[SCAN+rVV10] tetragonal LaVO4 [I41/amd]: volume = 15.0 Å³/atom [measured: LaVO4 (P21/c): volume = 13.90 Å³/atom (293 K, diffraction)]
[hybrid DFT (HSE06)] monoclinic WO3 [P21/c], +1% axial strain in the [010] direction: volume = 13.8 Å³/atom [measured: unstrained WO3 (P21/c): volume = 13.22 Å³/atom (diffraction)]
[DFT (r2SCAN)] ilmenite-type CaSnO3, +2% equibiaxial strain in (0001), other strain components zero (remark: without LO-TO splitting): highest zone-center phonon = 593 cm-1
[DFT (PBEsol)] ScTaO4 [C2/c]: lowest optical phonon at the zone centre (negative if imaginary) = 105.2 cm⁻¹, mean electronic relative permittivity = 5.367, long-wavelength refractive index (mean over directions) = 2.317
[DFT (r2SCAN)] Cu3Sn [P63/mmc], +3% biaxial strain in the (11-20) plane: lowest optical phonon at the zone centre (negative if imaginary) = 86.51 cm⁻¹
[HSEsol] K2 Te5 [C2/m]: calculated smallest direct gap = 0.931 eV
[vdW-DF2] Ba1 O2 [Immm]: lowest optical phonon at the zone centre (negative if imaginary) = 136.6 cm⁻¹
[r2SCAN+D3(BJ)] La3In2Ga [P-3m1], +1.5% uniaxial strain along [11-20], other dimensions held: calculated band gap = 0.00 eV
[r2SCAN+rVV10+SOC] C2 Hg1 N2 S2 [C2/m], under an applied pressure of 2 GPa: volume = 17.4 Å³/atom [measured: C2 Hg1 N2 S2 (C2/m) at ambient pressure: volume = 20.12 Å³/atom (diffraction)]
[MACE-MPA-0 (machine-learned potential)] Ba2LaZrO6 [C2/m], -2.4% uniaxial strain along [010], other dimensions held (remark: without LO-TO splitting): highest zone-center phonon = 644 cm-1
[hybrid DFT (HSE06)] As1 B2 Ga2 Sb3 [R3m]: formation energy = 0.11 eV/atom
[MS0] La2NiZn [Amm2], +3% biaxial strain in the (001) plane, other dimensions held: density of states within about 0.2 eV of the Fermi level = 0.896 states/eV per atom, mean Fermi velocity = 2.438 10⁵ m/s
[DFT (r2SCAN)] F6 In1 Ni1 [R-3], ε = +3% along [0001], all other strain components zero (remark: without LO-TO splitting): highest zone-center phonon = 591 cm-1
[DFT (PBEsol)] Ag1 Au1 Ba2 Lu2 Se2 Te4 [Amm2]: hole mass (harmonic mean over directions) = 0.262 m_e
[DFT (PBEsol)] In2 Sb1 Se1 [P4/mmm]: bulk modulus = 59 GPa
[DFT (PBEsol)] Ag2 Al3 Hf1 Ni1 Ti2 [Amm2]: volume = 16.0 Å³/atom
[DFT (r2SCAN)] Ag1 Ni1 Ru2 [P4mm]: resistivity times mean free path, ρλ (in the basal plane) = 5.411 10⁻¹⁶ Ω m², resistivity times mean free path, ρλ (along c) = 12.13 10⁻¹⁶ Ω m²
[PET-MAD-S 1.6 (machine-learned potential)] Al2 Ga1 P3 [Imm2], (001) in-plane biaxial strain of +2%: volume = 20.9 Å³/atom
[OFR2] Mo1 Pt3 [Pmmn], (100) in-plane biaxial strain of +1.6%: volume = 15.3 Å³/atom
[DFT (r2SCAN)] Au4 Ba2 Cd2 Cu1 Zn1 [C222], cell parameters taken from Ba2Cd2Au4ZnAg: mean distance to the nearest neighbour = 2.912 Å, mean distance from the Cu site to its 8 nearest neighbours = 2.969 Å
[DFT (r2SCAN)] Ir1 Mn1 Ni1 V1 [Pmmm], +2% axial strain in the [100] direction (remark: doubtful): density of states within about 0.2 eV of the Fermi level = 0.764 states/eV per atom, mean Fermi velocity = 3.227 10⁵ m/s, spin polarisation near the Fermi level = -42.44 %, largest spin moment on one atom = 3.442 μB, energy relative to the unstrained cell = 2.482 meV/atom, uniaxial stress, positive in tension = 3.075 GPa
[HISS] ordered Mg0.2Zn0.8Se [I-4m2], -4.5% equibiaxial strain in (001), other strain components zero: calculated band gap = 3.43 eV
[r2SCAN+D3(BJ)] Li2TeIBr5 [Cm] (remark: without LO-TO splitting): highest zone-center phonon = 272 cm-1
[N12] As3 Ga3 In1 N1 [Pm]: lowest optical phonon at the zone centre (negative if imaginary) = 53.32 cm⁻¹
[DFT (LDA)] ordered Zn0.6Cd0.4S0.4Te0.6 [Cm] (remark: doubtful: it includes the strain energy of another functional's geometry): energy of mixing from Cd5S2Te3 and Zn5S2Te3 in the Imm2 structure = 4.235 meV/atom
[vdW-DF2] Al3 Cu1 Ni1 Pd1 Zr3 [P-6]: density of states within about 0.2 eV of the Fermi level = 0.685 states/eV per atom
[OFR2] MnCrB2 [Amm2], on the lattice of WCrB2: calculated band gap = 0.00 eV
[r2SCAN+D3(BJ)] Br6 Ga2 Pb1 [R3], (0001) in-plane biaxial strain of -1.5% (remark: without LO-TO splitting): highest zone-center phonon = 314 cm-1
[DFT (r2SCAN)] Ac1 Ag1 K1 Sc1 Se4 [P2/m]: mean distance from K to its 6 nearest neighbours = 3.267 Å, mean distance from Ag to its 6 nearest neighbours = 2.983 Å
[DFT (PBEsol)] O6 Pb1 Ta2 [C2/m]: static dielectric constant = 25.8 [measured: O6 Pb1 Ta2 (orthorhombic): static permittivity = 300 (ceramic, 298 K, small-signal, approximate)]
[DD-r2SCANH] Ir1 Rb1 S2 [P-3m1]: calculated smallest direct gap = 2.547 eV
[optB86b-vdW] In3 Pd2 [P-3m1], (0001) in-plane biaxial strain of -2.4%: volume = 19.6 Å³/atom